Calculated properties

Crystal	Space group	Case	experiment	Theory	Remark	Result
Ni2Si	P-62m	-	Ni2Si (orthorhombic, Pnma): resistivity 25 μΩ cm (approximate)	DFT (PBEsol)	-	ρab (phonon-limited, 300 K) 15.16 uOhm cm; phonon-limited resistivity along the c axis at 300 K 9.970 uOhm cm; λ 0.198; electronic mean free path at T = 300 K 12.82 nm
orthorhombic Hf₂NbN	No. 65	-	-	MACE-MPA-0 (machine-learned potential)	-	min. optical phonon freq. at Γ (imag. as negative) 71.47 1/cm
rhombohedral TiNb₅N₆	No. 155	-	-	SevenNet-l3i5 (machine-learned potential)	-	bulk modulus B0 292 GPa
trigonal Nb₃VGa₂C₂	No. 156	-	-	hybrid DFT (HSE06)	doubtful: it includes the strain energy of another functional's geometry	ΔEf -0.65 eV atom⁻¹
PbTiO3	P21/m	+3% biaxial strain in the (100) plane	unstrained PbTiO3 (phase not stated): static permittivity 200 (approximate, ceramic with PbTiO3 main phase)	DFT (PBEsol)	-	low-frequency dielectric constant 28.2
monoclinic CaPb₃Te₂Br₄	No. 6	-	-	DFT (r2SCAN)	-	hole effective mass (harmonic mean over directions) 2.141 m0
cubic Pb₂AlNbO₆	No. 225	-	-	hybrid DFT (HSE06)	-	volumetric mass density 8.731 g/cm³; mean NN distance 2.103 angstrom; cell parameter a 7.827 angstrom; avg. NN distance at the Pb site (12 neighbors) 2.767 angstrom
monoclinic ScIn₂YN₄	No. 12	-	-	PET-OMat-S (machine-learned potential)	-	min. optical phonon freq. at Γ (imag. as negative) 113.0 1/cm
cubic MnFeNiGa	No. 216	at 5 GPa	-	DFT (r2SCAN)	-	min. optical phonon freq. at Γ (imag. as negative) 229.2 1/cm
tetragonal ordered Rb₀.₅K₀.₅LiSe	No. 99	-	-	DFT-LDA	-	min. optical phonon freq. at Γ (imag. as negative) 80.70 1/cm; average high-frequency dielectric constant 4.262; mean long-wavelength refractive index 2.064; birefringence (ne − no) -0.052
tetragonal Cu₃Sn	No. 139	on the lattice of Cu3Ge	unstrained Cu3Sn (Cmcm): resistivity 8.93 μΩ cm (polycrystal, 295 K, van der Pauw)	DFT (PBEsol)	-	ρab (phonon-limited, 300 K) 3.172 uOhm cm; phonon-limited resistivity along the c axis at 300 K 3.598 uOhm cm; λ 0.167; electronic mean free path at T = 300 K 28.48 nm
tetragonal NbPt₂Al	No. 123	-	-	SevenNet-0 (machine-learned potential)	-	min. optical phonon freq. at Γ (imag. as negative) 69.82 1/cm